Calculations on CuNiO2 (Pmmm) (1 + 1 superlattice) with r²SCAN+rVV10 yield a calculated band gap of 0.00 eV. Experiment gives CuNiO2 (phase not stated) a band gap of 2.4 eV (sol-gel film, grain size 115 nm).

Calculations on Sc4CuAuZnAl (R3m) (1 + 1 superlattice) with hybrid DFT (HSE06) yield a calculated band gap of 0.00 eV.

With DFT-PBEsol, we obtain for Ba3STeSe (P2/m) (1 + 1 superlattice) a calculated band gap of 1.52 eV.

Calculations on In2TeSe (R3m) with hybrid DFT (HSE06) yield a calculated band gap of 0.00 eV.

With PBEsol+SOC, we obtain for Nb3Sb (Pm-3n) a calculated band gap of 0.00 eV. Measurements on Nb3Sb (Pm-3n) find a band gap of 0 eV (A15, a metal, no gap).

With HISS, we obtain for V5Ru (Cmmm) a calculated band gap of 0.00 eV.

Calculations on SnGeO4 (I-4m2) with DFT-PBEsol yield a calculated band gap of 1.28 eV.

With DFT (LDA), we obtain for HfGaSn2 (I4/mmm) a calculated band gap of 0.00 eV.

With hybrid DFT (HSE06), we obtain for VPt2Ga (P63/mmc) a calculated band gap of 0.00 eV.

Calculations on RhAuCd2In2 (P4mm) (1 + 1 superlattice) with hybrid DFT (HSE06) yield a calculated band gap of 0.00 eV.

With WC, we obtain for NiZnGa (P42/mmc) a calculated band gap of 0.00 eV.

With WC, we obtain for MoAs (molybdenum monoarsenide) (I41md) a calculated band gap of 0.00 eV.

Calculations on yuanjiangite (AuSn) with hybrid DFT (HSE06) yield a calculated band gap of 0.00 eV. Measurements on it find a band gap of 0 eV (B8_1, a metal, no gap).

Calculations on Cd3MgSe2S2 (R3m) (4 + 4 superlattice) with GW (G0W0@r²SCAN) yield a calculated band gap of 1.82 eV.

With DFT-PBEsol, we obtain for Sn2MoWO8 (Imm2) (1 + 1 superlattice) a calculated band gap of 0.00 eV.

Calculations on HgGeBi2 (I-42d) with hybrid DFT (HSE06) yield a calculated band gap of 0.00 eV.

With DFT (r2SCAN), we obtain for Zr2Rh (I4/mmm) a calculated band gap of 0.00 eV. As measured, Zr2Rh (I4/mcm) has a band gap of 0 eV (a metal, no gap).

Calculations on Hg2SnGeAs2P2 (C2) (1 + 1 superlattice) with vdW-DF2 yield a calculated band gap of 0.00 eV.

Calculations on CrO2 (chromium dioxide) (R3m) with hybrid DFT (HSE06) yield a calculated band gap of 0.59 eV.

With hybrid DFT (HSE06), we obtain for MnIrPt2 (P4/mmm) (remark: not the ground state) a calculated band gap of 0.00 eV.

Calculations on VPdPt (Pmmm) (1 + 1 superlattice) with HSEsol+SOC yield a calculated band gap of 0.00 eV.

With N12, we obtain for wurtzite-derived Mg2PN3 a calculated band gap of 3.82 eV. Experiment gives Mg2PN3 (Cmc21) a band gap of 5.0 eV (powder, diffuse reflectance).

With DFT-PBEsol, we obtain for AlGaSe3 (Pmm2) (2 + 2 superlattice) a calculated band gap of 0.86 eV.

With DFT (r2SCAN), we obtain for Mn2AlIn (P4/mmm) a calculated band gap of 0.00 eV.